Crystal; Space group; Case; Method; Result; experiment
lead hafnate (PbHfO3); P63/mmc; -; vdW-DF-cx; computed min. direct gap 2.977 eV; PbHfO3 (perovskite, Pbam): band gap 3.4 eV (optical measurement)
C20H17ClN2O4; P1; at 8 GPa; evGW0@PBEsol; computed min. direct gap 5.053 eV; -
C4H4Br2; P-1; on the lattice of C4H4I2; rVV10; computed min. direct gap 2.874 eV; -
MgHgGe2P4; I-4; -; hybrid DFT (HSE06); "computed min. direct gap 1.889 eV; optical transition energy (median) 4.805 eV"; -